PBE run on Pb2F2ClBr [P4mm], +3% uniaxial strain along [100], other dimensions held finished: conduction-band effective mass = 0.47 mₑ
PBE run on ordered Hf0.5Zr0.5Si0.5Ge0.5O4 [No. 82] finished: volume = 10.4 Å³/atom
PET-OMat-S (machine-learned potential) run on ordered Mg0.5Zn0.5S0.5Se0.25Te0.25 [No. 1], -1% (001) biaxial strain finished: volume = 24.6 Å³/atom
PBEsol run on Zr2NiCo3 [No. 166] finished: net spin moment = 0.17 μB per atom
optB88-vdW run on Zr5AsPTe4 [No. 160], +2% equibiaxial strain in (0001), other strain components zero finished: N(E) within ~0.4 eV of EF = 0.368 states/eV per atom
PET-OMAD-S+D3(BJ) (machine-learned potential) run on ordered Cd0.25Mg0.75S0.25Se0.75 [No. 160] finished: volume = 24.9 Å³/atom
PBE0@PBE run on demicheleite-(I) (BiSI) finished: theoretical smallest valence-to-conduction band gap at the same k-point = 3.122 eV [measured: smallest direct gap 1.63 eV (room-temperature photoluminescence peak)]
GFN1-xTB (tight binding) run on rhombohedral Bi2Se3 [R-3m], +1% biaxial strain in the (0001) plane finished: volume = 25.9 Å³/atom [measured: unstrained Bi2Se3 (R-3m): volume 28.38 Å³/atom (diffraction)]
MACE-MPA-0+D3(BJ) (machine-learned potential) run on ordered AlIn0.5Ga0.5O3 [No. 164] finished: lowest zone-center optical phonon frequency (negative if imaginary) = 96.11 cm⁻¹
GLLB-SC run on YAl4BN6 [P3m1] finished: conduction-band effective mass = 0.47 mₑ
MACE-MPA-0 (machine-learned potential) run on ordered InSe0.5S0.5, free-standing 2D crystal, uniaxial ΔL/L0 = +1% along the in-plane direction orthogonal to a shortest lattice vector (remark: without LO-TO splitting) finished: maximum zone-center phonon frequency (no LO-TO splitting) = 264 cm⁻¹
r2SCAN run on orthorhombic InS [Pnnm], -1.5% biaxial strain in the (001) plane finished: theoretical VBM–CBM gap = 1.26 eV [measured: unstrained InS (Pnnm): band gap 1.9 eV (single crystal, 300 K, optical measurements)]
rev-vdW-DF2 run on ordered Sn0.5Ge0.5S0.25Se0.75 [No. 6], +2.4% axial strain along [100] at fixed cross-section finished: average nearest-neighbor distance ⟨dNN⟩ = 2.606 angstrom, d_min(Ge–first shell) = 2.441 angstrom, distance from germanium to the furthest atom in its first coordination sphere = 2.648 angstrom
PBE run on Ti2HfCN2 [No. 139] finished: volume = 10.7 Å³/atom
vdW-DF run on BaPt3O6 [No. 65] finished: heat of formation = -1.10 eV per atom
PBEsol run on TaNbO5 [Pmc21], +2.4% biaxial strain in the (010) plane finished: total energy per atom referenced to zero strain = 3.247 meV per atom, mean in-plane stress (negative in compression) = 1.620 GPa
PBEsol run on Al2SeS [Pmn21] (remark: doubtful) finished: volume = 24.2 Å³/atom
rigid-ion Morse (force field) run on orthorhombic BaTiO3, +1% (010) biaxial strain (remark: doubtful) finished: total energy per atom referenced to zero strain = 2.728 meV per atom, mean in-plane stress (negative in compression) = 3.352 GPa
WC run on Pb3Ti2SnO9 [No. 8], ε_[001] = -3%, uniaxial finished: theoretical smallest valence-to-conduction band gap at the same k-point = 2.169 eV
PBEsol run on ordered In0.5Ga0.5S0.25Se0.75, free-standing 2D crystal, in-plane εxx = εyy = +1.5% finished: theoretical smallest valence-to-conduction band gap at the same k-point = 1.596 eV
r2SCAN run on Mg5In [No. 189], +2.4% equibiaxial strain in (0001), other strain components zero (remark: doubtful) finished: N(E) within ~0.2 eV of EF = 0.411 states/eV per atom
PBE run on TaW3Ag [No. 8], ε_[001] = +1%, uniaxial (remark: doubtful: the average over energy may be far from the value at the Fermi level itself, and can even change the other way) finished: N(E) within ~0.2 eV of EF = 0.649 states/eV per atom
WC run on W [Im-3m], -1.5% biaxial strain in the (001) plane finished: N(E) within ~0.2 eV of EF = 0.464 states/eV per atom, average electron speed at the Fermi level = 8.213 10⁵ m/s
PBE run on rock-salt HfC [No. 225], +1.5% (110) biaxial strain finished: theoretical VBM–CBM gap = 0.00 eV